With revPBE+D3, we obtain for zinc-blende mercury telluride a polycrystalline shear modulus G of 11.2 GPa, a tensile modulus (isotropic) of 30.7 GPa, an aggregate Poisson's ratio of 0.375, an elastic stiffness constant C11 of 48.5 GPa, an elastic stiffness constant C12 of 36.9 GPa and an elastic stiffness constant C13 of 36.9 GPa. Experimentally, it has a shear modulus of 14.7 GPa, a Young's modulus of 39.4 GPa (290 K, Hill average from single-crystal stiffnesses), a Poisson's ratio of 0.344 (isotropic average of measured elastic constants), a C11 of 54.8 GPa (zincblende, 290 K) and a C12 of 36.6 GPa (cubic). With OFR2, we obtain for dimorphite (As4S3) (Pnma) an incompressibility of 11 GPa. In the lab, it shows a bulk modulus of 17 GPa (β, 298 K, isothermal). Calculations on C40 tantalum disilicide with MACE-MPA-0 (a learned potential that was trained on PBE), at its own relaxed structure and not DFT's yield a formation energy from the elements of -0.49 eV/atom. As measured, it has a formation enthalpy of -28 kcal/mol (298 K). With vdW-DF2, we obtain for hexagonal niobium disilicide a formation energy from the elements of -0.13 eV/atom. In the lab, NbSi2 (P6222) shows a formation enthalpy of -32.1 kcal/mol (298 K). Calculations on CsCeCdSe3 (Cmcm) (on the r2SCAN+rVV10 structure) with CAM-B3LYP yield a calculated bandgap energy of 5.71 eV. Experiment gives it a band gap of 2.4 eV (orthorhombic). Calculations on half-Heusler ZrCoSb (F-43m) with DFT-PBEsol yield a lattice constant a of 6.022 angstrom. Measurements on it find a = 6.068 Å (MgAgAs type (half-Heusler)). With PBE0, we obtain for CeCo3B2 (P6/mmm) a formation energy from the elements of -0.26 eV/atom. With BEEF-vdW, we obtain for half-Heusler titanium nickel tin a polycrystalline shear modulus G of 65.0 GPa, a tensile modulus (isotropic) of 165 GPa, an aggregate Poisson's ratio of 0.269, an elastic stiffness constant C11 of 209 GPa, an elastic stiffness constant C12 of 73.7 GPa and an elastic stiffness constant C13 of 73.7 GPa. When it is measured, the shear modulus is 67.5 GPa (half-Heusler, isotropic polycrystal, printed as c44, RUS), the Young's modulus is 171.6 GPa (half-Heusler, polycrystal, hot-pressed, RUS) and the Poisson's ratio is 0.271 (half-Heusler, polycrystal, RUS). With HSEsol, we obtain for CsCl-type cobalt aluminide a spin moment per Co atom of 1.14 Bohr magnetons. With r2SCAN+rVV10, we obtain for KAg2PS4 (I-42m) a calculated bandgap energy of 1.51 eV. In the lab, it shows an optical gap of 2.92 eV (at an unstated temperature, from a Tauc plot). Calculations on spinel manganese ferrite with r2SCANh yield a V/N of 10.9 Å3/atom. Experimentally, it has a volume of 10.96 Å³/atom (diffraction). With r2SCAN+D3, we obtain for alpha-NiS (P63/mmc) (remark: D3 may have made this false) a spin moment per Ni atom of 1.19 Bohr magnetons. As measured, it has an ordered moment of 1.7 μB (nickel arsenide structure, for Ni, low-temperature antiferromagnetic phase). Calculations on Heusler Co2MnGe with BEEF-vdW yield a formation energy from the elements of -0.24 eV/atom. In the lab, it shows a formation enthalpy of -127 kJ/mol (give or take 0.031, at 298 K, by direct synthesis calorimetry). Calculations on palladium(II) selenide (P42/mbc) with rVV10 yield a lattice constant a of 11.900 angstrom and a c-axis length of 7.168 angstrom. When it is measured, a = 11.565, c = 6.998 Å. With r2SCANh, we obtain for antifluorite diberyllium boride an incompressibility of 150 GPa. Measurements on Be2B (Fm-3m) find a bulk modulus of 124 GPa (298 K, adiabatic). With RPBE, we obtain for neodymium hexaboride (Pm-3m) an incompressibility of 168 GPa. Experiment gives it a bulk modulus of 205 GPa (single crystal, 200 K, ultrasonic). Calculations on L12-ordered CoPt3 with DFT-r2SCAN yield a spin moment per Co atom of 2.30 Bohr magnetons and a spin moment per Pt atom of 0.30 Bohr magnetons. In experiments on it, the ordered moment is 1.64 μB (Cu3Au type, for Co, atomically ordered) and the ordered moment is 0.26 μB (L1_2 ordered, for Pt, bulk, chemically ordered, polarized neutron scattering). With rVV10, we obtain for cubic potassium manganese fluoride an incompressibility of 69 GPa. Measurements on it find a bulk modulus of 64.89 GPa (perovskite, single crystal, 298 K, adiabatic, ultrasonic pulse). With HSE06+D3, we obtain for cubic Laves phase PrPt2 a lattice constant a of 7.650 angstrom. Experimentally, it has a = 7.711 Å (MgCu2 type). With DFT-r2SCAN, we obtain for Rb3Nb2AsSe11 (Cc) a V/N of 30.6 Å3/atom. In experiments on Rb3Nb2AsSe11 (Cc), the volume is 29.12 Å³/atom (diffraction). With revPBE+D3, we obtain for rock-salt NaBr (Fm-3m) a polycrystalline shear modulus G of 13.9 GPa, a tensile modulus (isotropic) of 34.8 GPa, an aggregate Poisson's ratio of 0.248, an elastic stiffness constant C11 of 54.2 GPa, an elastic stiffness constant C12 of 7.4 GPa and an elastic stiffness constant C13 of 7.4 GPa. Experimentally, it has a shear modulus of 11.57 GPa (rock salt, 295 K, Hill average of single-crystal constants, ultrasonic pulse), a Young's modulus of 29.26 GPa (NaCl structure, polycrystal, 298 K, Voigt-Reuss-Hill average of single-crystal constants, from single-crystal elastic constants), a Poisson's ratio of 0.25 (polycrystal, 298 K), a C11 of 38.7 GPa (rock-salt, single crystal, 293 K) and a C12 of 10.01 GPa (cubic, single crystal, 300 K). With BEEF-vdW, we obtain for Heusler Ni2TiSn a net spin moment of 0.00 Bohr magnetons per atom. Calculations on β-HfB2O5 with rVV10 yield a formation energy from the elements of -2.95 eV/atom. With optB88-vdW, we obtain for Na3VB6O13 (P212121) a formation energy from the elements of -2.57 eV/atom.